Calculated properties

S2SeY2 (C2/c, monoclinic) was studied in AM05 (remark: doubtful: it includes the strain energy of another functional's geometry), where its energy of mixing ΔE_mix (reference states: Y2Se3 and Y2S3, both in space group C2/c) equals -8.324 meV atom⁻¹.
Within DFT-PBEsol, ordered Hf0.75Ti0.25O2 (C2/m, monoclinic) ((001) plane strained biaxially by -2.4%) is found to have a V/N of 11.7 Å3/atom.
Al2MnY (Cmcm, orthorhombic) was studied in HSE12s, where its density of states within about 0.2 eV of the Fermi energy equals 0.376 states/eV per atom, its degree of spin polarisation around EF equals -5.11 % and its largest on-site spin moment equals 4.497 μB.
Ge4OS7 (P1, triclinic) was studied in DFT (r2SCAN), where its electron band mass equals 0.93 m₀.
Within DFT (r2SCAN), Ba2LaNbO6 (C2/m, monoclinic) (uniaxially strained by -1% along [010]) is found to have a maximum first-shell bond length around niobium of 2.008 Å and an average transverse strain of 0.291 %.
BaCdOSe (P63mc, hexagonal) (+1.5% biaxial strain in (0001), no Poisson relaxation) was studied in r²SCAN+D4, where its static k value equals 11.6.
As measured, InS (Pnnm) has a band gap of 2.07 eV (β, orthorhombic, indirect). InS (indium monosulfide) (Pnnm, orthorhombic) was studied in DFT (LDA), where its calculated band-gap energy equals 1.25 eV.
Experiment gives Li3Sb (Fm-3m) a volume of 17.75 Å³/atom (diffraction). Within DFT (r2SCAN), beta-lithium antimonide is found to have a V/N of 17.4 Å3/atom.
Within v2-sregTM, RuW (Pm-3m, cubic) (in the TiRu lattice) is found to have a density of states within about 0.2 eV of the Fermi energy of 1.356 states/eV per atom, a mean Fermi velocity ⟨vF⟩ of 4.345 10⁵ m/s and a degree of spin polarisation around EF of 26.36 %.
Within MACE-MPA-0 (machine-learned potential), ordered Cd0.5Zn0.5S0.5Se0.5 (R3m, rhombohedral) is found to have a wavenumber of the lowest-lying optical phonon at the Brillouin zone centre (negative if imaginary) of 26.37 cm^-1.
BiRbSe2 (R-3m, rhombohedral) was studied in DD-PBE0, where its calculated minimum direct energy gap equals 2.024 eV.
Within DFT-PBEsol, Ta3TiV2C6 (P3m1) is found to have a density of states within about 0.4 eV of the Fermi energy of 0.396 states/eV per atom, a Hill-averaged shear modulus GH of 216.3 GPa, a Hill-averaged Young's modulus of 529.5 GPa, an elastic tensor component C11 of 598.9 GPa, an elastic tensor component C12 of 162.8 GPa and an elastic tensor component C13 of 200.8 GPa.
Within PET-OMAD-S (machine-learned potential), BaS2Sn (Pm, monoclinic) (remark: without LO-TO splitting) is found to have an ω_max(Γ) of 288 cm^-1.
Within DFT (r2SCAN), AgYZn4 (P6/mmm) is found to have a ρ(300 K) of 19.6 μΩ cm.
Al3GaInP6Sc (P3, trigonal) was studied in DFT (r2SCAN), where its ε∞ (isotropic average) equals 8.294, its polarization-averaged long-wavelength refractive index equals 2.880 and its signed birefringence (nε − nω) equals 0.035.
Within PET-OMat-S (machine-learned potential), ordered Al0.5Ga0.5N (Pmn21, orthorhombic) is found to have a V/N of 11.2 Å3/atom.
Within DFT-PBEsol, Au2InMg4 (R-3m, rhombohedral) is found to have a ΔHf of -0.39 eV per atom.
Rh2TiW3 (Fmm2, orthorhombic) was studied in DFT-PBEsol, where its wavenumber of the lowest-lying optical phonon at the Brillouin zone centre (negative if imaginary) equals -29.39 cm^-1.
Within evGW0@r²SCAN, GaIrMgZr (F-43m, cubic) is found to have a calculated minimum direct energy gap of 1.424 eV.
Ag3Co4Ti (I4/mmm, tetragonal) was studied in optB88-vdW+SOC, where its calculated band-gap energy equals 0.00 eV.
Within DFT (r2SCAN), Si4TaTi (Cm, monoclinic) is found to have a V/N of 15.8 Å3/atom.
Within HISS, La2CoRhSi6 (Amm2) is found to have a V/N of 17.0 Å3/atom.
ordered PbSn0.5Ge0.5As2 (I-4, tetragonal) was studied in DFT (r2SCAN), where its ΔHf equals 0.05 eV per atom.
IrC (P63/mmc) was studied in rSCAN, where its density of states within about 0.2 eV of the Fermi energy equals 0.760 states/eV per atom and its mean Fermi velocity ⟨vF⟩ equals 3.654 10⁵ m/s.